Q: What does DFT (PBEsol) give for NaCl-type SrS?
A: The Γ-point TO mode frequency is 184 cm⁻¹.
Experimentally, it has a zone-centre TO phonon of 194 cm⁻¹ (NaCl type).

Q: What does DFT-LDA give for daubréelite (FeCr₂S₄)?
A: The a-axis lattice constant is 9.509 Å.
Experiment gives FeCr2S4 (Fd-3m) a = 9.966 Å (daubreeite, spinel type, 298 K, X-ray diffraction).

Q: What does r2SCAN+D3 give for chalcopyrite CuGaS₂ (remark: of the electrons alone, at long wavelengths)?
A: The real part of the refractive index is 2.72 and the birefringence is 0.00901.
When it is measured, the refractive index is 2.67 (chalcopyrite) and the size of the birefringence is 0.0057 (ne < no).

Q: What does rev-vdW-DF2 give for Ir₂S₃ [Pbcn]?
A: The computed direct band gap is 0.81 eV.

Task: estimate the DFT (PBEsol) result for dioptase (CuSiO₃·H₂O).
Answer: shear modulus (isotropic average) 40.9 GPa, polycrystalline Young's modulus E 107 GPa, polycrystalline Poisson's ratio ν 0.309, elastic stiffness constant C11 151 GPa, elastic stiffness constant C12 69.8 GPa and elastic stiffness constant C13 58.0 GPa

Q: What does DFT (PBEsol) give for tetragonal TlInSe₂ [I4/mcm]?
A: The a-axis lattice constant is 7.986 Å and the c-axis length is 6.812 Å.
Experiment gives it a = 8.084, c = 6.844 Å (TlSe type, 298 K, X-ray powder diffraction).

Q: What does DFT (PBE) give for BaHgS₂ [Pmc2₁]?
A: The volume is 28.9 Å³ per atom.
Measurements on BaHgS2 (Pmc21) find a volume of 27.86 Å³/atom (296 K, diffraction).

Q: What does vdW-DF2 give for K3GdF6 [P21/c]?
A: The magnetic moment is 0.70 μ_B/atom.

Q: What does optB88-vdW give for chalcopyrite LiGaTe₂?
A: The heat of formation is -0.64 eV/atom.

Task: estimate the AM05 result for CsSbS₂ [P2₁/c].
Answer: a-axis lattice constant 7.726 Å, unit-cell parameter b 9.840 Å, c-axis length 7.162 Å and unit-cell angle β 102.74 deg
When CsSbS2 (P21/c) is measured, a = 7.715, c = 7.059 Å (structure determination, on the paper's own axes).

Task: estimate the PBE0 result for C16 Zr2Ni [I4/mcm].
Answer: volume 18.2 Å³ per atom
Experimentally, it has a volume of 18.47 Å³/atom (diffraction).

Task: estimate the evGW0 result for rock-salt SrO (structure from r2SCAN relaxation).
Answer: computed direct band gap 6.02 eV
In the lab, it shows a smallest direct gap of 5.79 eV (NaCl structure, 2 K, at X).

Q: What does DFT (PBE) give for Sn2P2S6 [Pc]?
A: The heat of formation is -0.36 eV/atom.

Task: estimate the rVV10 result for aluminate sodalite Ca₄Al₆WO₁₆ [I4̄3m].
Answer: elastic stiffness constant C33 106 GPa, elastic stiffness constant C44 50.9 GPa and elastic stiffness constant C66 50.9 GPa

Task: estimate the revTPSS result for HfAg [P4/nmm].
Answer: a-axis lattice constant 3.396 Å and c-axis length 6.532 Å

Q: What does OFR2 give for η-AuSn₄ [Ccce]?
A: The a-axis lattice constant is 6.490 Å, the unit-cell parameter b is 11.787 Å and the c-axis length is 6.478 Å.
In the lab, AuSn4 (Ccce) shows a = 6.516 Å (298 K, Bond X-ray diffractometry, on the paper's own axes).